DFT results

compound  symmetry  functional  result  expt.
zircon-type bismuth orthovanadate  -  DFT (PBEsol)  elastic stiffness constant C$_{44}$ 35.39 GPa; ν$_{VRH}$ 0.362; longitudinal wave speed c$_L$ in a polycrystal 5.226 km s⁻¹; transverse sound velocity v$_t$ of the polycrystalline aggregate 2.430 km s⁻¹; Debye temperature from elastic wave velocities 336.1 K  -
tetragonal PdCu$_4$  I4/m  HSE06 hybrid DFT  volume 12.6 A^3/atom  PdCu4 (P42/m): volume = 12.44 Å³/atom (diffraction)
YSc2In3S6  C2/m  MN12-SX  computed E$_g$ 1.47 eV  -
monoclinic Cs$_2$HfCl$_4$Br$_2$  C2/m  DFT (PBEsol)  bulk modulus 12 GPa  -